Computed values

When Al2CuAg in #160 is calculated with DFT (PBE), the atomic volume is 15.6 A^3/atom.

We ran RPBE on Al6CuCo in #187 (at p = 2.5 GPa) and found that its atomic volume is 14.8 A^3/atom.

When orthorhombic nickel monosilicide in #62 is calculated with DFT (PBE), the atomic volume is 12.2 A^3/atom. Experimentally, it has a volume of 12.10 Å³/atom (diffraction).

When PtCoSi2 in Pmc21 is calculated with DFT (PBEsol), the atomic volume is 13.1 A^3/atom.